- Mn6Sn2B (P-3m1, trigonal): r2SCAN maximum local magnetic moment 3.14 μB, μ_0M_s 0.00 T, modulus of the electron spin polarization P(EF) 0.0 %, magnetic energy difference ΔE = E_other − EFM (lowest-energy other order) -26 meV per magnetic atom
- NaLi3Cr3F12 (Pnnn, orthorhombic): r2SCAN+U ρ 3.41 g/cc, E_hull (compound itself excluded from the hull) 56 meV per atom
- CaMgPN3 (Cc): r2SCAN computed Eg (direct) 3.86 eV
- CoNiAs2 (P-3m1, trigonal): r2SCAN ρ 8.07 g/cc, E_coh per atom 4.00 eV/atom, DOS at EF 0.62 per eV per atom
- Rb2Pd3Te4 (Fmmm): HSE06 computed electronic band gap 0.95 eV
- Cs3Mn2O6 (R3m, rhombohedral): r2SCAN+U (remark: the magnetic order is undecided) maximum local magnetic moment 2.56 μB, μ_0M_s 0.00 T, magnetic energy difference ΔE = E_other − EFM (lowest-energy other order) -30 meV per magnetic atom
- copper manganese antimonide (P4/nmm, tetragonal): PBE volume per atom 16.2 Å³ per atom
- Cs3VSe4 (P21/m, monoclinic): PBE volume per atom 42.5 Å³ per atom
- NbMnCo2As2 (I-42d, tetragonal): PBE volume per atom 15.1 Å³ per atom
- TlLuOS (P-3m1): r2SCAN+rVV10 formation energy from the elements -2.32 eV/atom
- La2NiVO6 (P21/c, monoclinic): HSE06 HSE06 band gap 2.60 eV
- vacancy-ordered double perovskite cesium zirconium chloride: PBE ρ 3.03 g/cc, E_hull (compound itself excluded from the hull) -132 meV per atom, E_coh per atom 3.86 eV/atom [experiment: density = 3.33 g/cm³ (cubic)]
- MnFePt2Sb2 (P-4m2, tetragonal): r2SCAN net spin moment 1.45 Bohr magnetons per atom
- PdGeSe (F-43m, cubic): r2SCAN+rVV10 net spin moment 0.00 Bohr magnetons per atom
- Cr2AlB2 MAB phase: r2SCAN compression modulus 206 GPa
- Bi3AlO6 (R3, rhombohedral): r2SCAN+D4 formation energy from the elements -1.69 eV/atom
- Pb2ZnF6 (Aea2, orthorhombic): HSE06 computed electronic band gap 5.94 eV
- Cu3(TeO3)2Br2 (C2/m): r2SCAN+rVV10 computed electronic band gap 1.00 eV
- NaTbO2 (I41/amd, tetragonal): HSE06 volume per atom 13.8 Å³ per atom
- sphalerite-type cadmium telluride: r2SCAN ρ 5.66 g/cc, E_hull (compound itself excluded from the hull) -336 meV per atom, E_coh per atom 2.24 eV/atom [experiment: density = 5.84 g/cm³, cohesive energy = 96 kcal/mol (four-coordinate structure)]
- Mn2CrHf2N5 (Cmc21): r2SCAN+rVV10 ρ 8.51 g/cc, E_hull (compound itself excluded from the hull) 48 meV per atom, E_coh per atom 6.06 eV/atom
- ScRu2Al (Fm-3m, cubic): PBE net spin moment 0.00 Bohr magnetons per atom
- Fe9NbO16 (P3m1, trigonal): r2SCANh net spin moment 0.58 Bohr magnetons per atom
- Cs3SbSe4 (I-43m): r2SCAN+rVV10 computed electronic band gap 2.06 eV
- OsSbP (P21/c): HSE06 computed electronic band gap 0.94 eV
- rocksalt ytterbium arsenide: r2SCAN maximum local magnetic moment 0.47 μB, μ_0M_s 0.00 T, modulus of the electron spin polarization P(EF) 0.0 %, magnetic energy difference ΔE = E_other − EFM (lowest-energy other order) -21 meV per magnetic atom [experiment: ordered moment = 0.85 μB (rock salt, for Yb, earlier experiment)]
- LaMnFeGe2 (Cmme): r2SCAN formation energy from the elements -0.53 eV/atom
- CsVO(OH)2 (Cmcm): r2SCAN+U+rVV10 maximum local magnetic moment 1.44 μB, μ_0M_s 0.00 T, magnetic energy difference ΔE = E_other − EFM (lowest-energy other order) -40 meV per magnetic atom
- Sr4Cr2W2O11 (I4/mmm, tetragonal): r2SCAN maximum local magnetic moment 2.54 μB, μ_0M_s 0.00 T, modulus of the electron spin polarization P(EF) 0.0 %, magnetic energy difference ΔE = E_other − EFM (lowest-energy other order) -188 meV per magnetic atom
- K2SnTe5 (I4/mcm): r2SCAN volume per atom 41.7 Å³ per atom
- Ti2ZnN MAX phase: r2SCAN shear modulus of elasticity 102.8 GPa, Young's modulus 252 GPa
- CaFeSiB3 (I4/mmm, tetragonal): r2SCAN ρ 3.43 g/cc, E_hull (compound itself excluded from the hull) 60 meV per atom, E_coh per atom 5.38 eV/atom, DOS at EF 0.15 per eV per atom